Task: estimate the LDA result for the (11-20) facet of ZnSiN2 (space group R3m) (6.1 Å thick).
Answer: calculated smallest valence-to-conduction band gap at the same k-point 1.521 eV

Task: estimate the MACE-MPA-0 (machine-learned potential) result for Li2AuNiO4 (space group I-4m2).
Answer: arithmetic mean of the Voigt and Reuss shear moduli 61.25 GPa, polycrystalline Young's modulus (Hill) 155.8 GPa, elastic constant C11 214.5 GPa, elastic constant C12 94.21 GPa, elastic constant C13 74.09 GPa and elastic constant C33 140.3 GPa

Q: What does PBE give for B_Ge in Sn4GeC3 (space group P-43m) (1 out of 4)?
A: The cell parameter a is 5.311 Å, the ⟨d_NN⟩ (dopant site, 4-fold coordination) is 2.219 Å and the volumetric strain based on volume per atom is -3.388 %.

Q: What does RPBE give for the (11-20) facet of MoP (space group P-6m2) (14.6 Å thick)?
A: The N(E) within ~0.2 eV of E_F is 0.712 states/eV per atom.

Task: estimate the HSE06@PBE result for α-GeSe (space group Pnma).
Answer: calculated E_g 1.40 eV
In experiments on it, the band gap is 1.2 eV (optical).

Q: What does PBEsol give for the (11-20) facet of NiTeSe (space group P3m1) (7.4 Å thick)?
A: The E_surf is 0.79 J m⁻².

Task: estimate the HSE06@PBE result for Zn6SeTe5 (space group C2).
Answer: calculated E_g 2.09 eV

Task: estimate the r²SCAN result for wurtzite AgBr.
Answer: cell parameter a 4.447 Å and lattice parameter c 7.115 Å

Q: What does PET-MAD-S 1.6 (machine-learned potential) give for PbCdSeTe (space group R3m)?
A: The heat of formation is -0.56 eV/atom.

Q: What does PBEsol give for neutral V_P (site 2 of 5) in Ga6P5As (space group P3m1) (36-atom cell, μ_i = μ_i(pure element))?
A: The E_f is 3.38 eV.

Q: What does PBEsol give for the (001) facet of rock-salt TiN (space group Fm-3m) (14.9 Å thick)?
A: The WF is 2.99 eV.
When TiN (Fm-3m) is measured, the work function is 3.74 eV.

Task: estimate the BLYP result for P substituting for O (site 1 of 4) in SnSiO4 (space group P21) (1 in 16).
Answer: total magnetic moment per cell 1 Bohr magnetons and highest spin moment of any atom 0.744 Bohr magnetons

Q: What does r²SCAN give for the (0001) facet of Te (space group P3121) (8.0 Å thick)?
A: The E_surf is 0.57 J m⁻².

Task: estimate the PBE0 result for HfZrTiNi3Sn3 (space group Cm).
Answer: calculated E_g 1.26 eV

Q: What does LDA give for a freestanding sheet of 1T-SnSSe (layer count 1) (remark: doubtful)?
A: The E_vac − E_CBM is 5.29 eV.

Task: estimate the PBE result for the (110) surface of RuNiCu (space group I4mm) (9.1 Å film).
Answer: WF 4.71 eV